Computed values

According to PET-OMat-S+D3(BJ) (machine-learned potential), Zn2GeHfO6 in R3 (-0.8% biaxial strain in the (0001) plane) has a volume of 10.7 Å³/atom. According to PBEsol+D3, ordered InSe0.25S0.75 in P1 (ε_biax = +1.5% in the (001) plane) has a hole mass (harmonic mean over directions) of 0.367 m_e. According to GW (G0W0 from LDA), zinc-blende SiGe in F-43m (+1% biaxial strain in the (001) plane, other dimensions held) has a computed band gap of 0.89 eV. In the lab, Si0.5Ge0.5 (alloy, amorphous) shows an optical gap of 1.43 eV (film, hydrogenated a-Si,Ge:H, about 50 at.% Ge, magnetron sputtered, Tauc plot). At the PET-MAD-S 1.6 (machine-learned potential) level, ordered Zr0.5Ti0.5N in R-3m (ε_biax = +1.6% in the (0001) plane) shows an energy relative to the unstrained cell of 6.631 meV/atom and a mean in-plane stress, positive in tension of 6.053 GPa. At the GGA-PBE level, ordered Cd0.25Zn0.75O in Cm (ε_biax = +1.5% in the (001) plane) shows a volume of 13.6 Å³/atom. According to WC, cubic perovskite caesium calcium fluoride has a lowest optical phonon at the zone centre (negative if imaginary) of 94.46 cm⁻¹. According to SevenNet-l3i5 (machine-learned potential), KLaTiO4 in I4mm has an energy of formation of -2.92 eV/atom. According to GGA-PBE, ordered ZrCoP0.5Sb0.5 in R3m has a density of 7.290 g/cm³, a mean distance to the nearest neighbour of 2.464 Å, a lattice constant a of 4.170 Å, a lattice constant c of 20.56 Å and a mean distance from the P site to its 4 nearest neighbours of 2.518 Å. At the GGA-PBEsol level, a two-dimensional (2D) nanosheet of MoReSe4 shows a work function of 4.35 eV. At the PBE+D3(BJ) level, ordered GaTe0.5Se0.25S0.25 in P3m1 shows a bulk modulus of 30 GPa. According to mBJ, chalcopyrite beryllium silicon nitride in I-42d (+0.8% uniaxial strain parallel to [001]) has a mean electron mass of 0.41 m_e. At the GGA-PBE level, CuInF4 in Cmmm (strained +1.8% in shear between [010] and [100]) shows a mean distance to the nearest neighbour of 2.144 Å, a shortest distance from Cu to its first shell of neighbours of 2.154 Å and a longest distance from Cu to its first shell of neighbours of 2.395 Å. At the PW91 level, Ag (elemental silver) in Fm-3m shows a volume of 17.8 Å³/atom. Experiment gives it a volume of 17.06 Å³/atom (diffraction). At the GGA-PBEsol level, K2As2SnS6 in P-3 (-0.75% uniaxial strain parallel to [11-20]) shows a mean transverse strain of 0.225 %. At the MACE-MPA-0 (machine-learned potential) level, In4AlP5 in Imm2 (at 2 GPa) shows a volume of 24.7 Å³/atom. At the optB88-vdW level, Nb3SnS6Se2 in Pm shows a volume of 21.8 Å³/atom. According to r²SCAN, GeBiSbSe4 in I-4m2 (remark: doubtful: it includes the strain energy of another functional's geometry) has an energy of formation of -0.18 eV/atom. At the rev-vdW-DF2 level, MoSeTe in P63mc shows a computed smallest direct gap of 1.239 eV. According to optB88-vdW, zinc blende indium monobismuthide (ε_biax = -0.8% in the (110) plane) has a computed band gap of 0.00 eV. According to GGA-PBEsol, RuCu in C2/m has an energy of formation of 0.24 eV/atom. At the GGA-PBEsol level, In3AsSb2 in Imm2 (2 GPa) shows a volume of 31.2 Å³/atom. According to GGA-PBE, tetragonal tungsten silicide in I4/mmm (-2.25% biaxial strain in (100), no Poisson relaxation) (remark: without LO-TO splitting) has a top optical phonon of 476 cm-1. Experimentally, WSi2 (I4/mmm) has a highest zone-centre phonon of 450 cm⁻¹ (film, Raman scattering). At the AM05 level, a sheet of NbMoS3Se (-1% biaxial strain in its plane) shows a density of states within about 0.2 eV of the Fermi level of 0.617 states/eV per atom. According to r²SCAN, ordered Ca3Si0.5Ge0.5N in Fm-3m has a density of states within about 0.2 eV of the Fermi level of 0.768 states/eV per atom, a shear modulus (Hill average) of 41.70 GPa, a Young's modulus (Hill average) of 102.1 GPa, an elastic constant C11 of 109.6 GPa, an elastic constant C12 of 37.56 GPa and an elastic constant C44 of 45.99 GPa.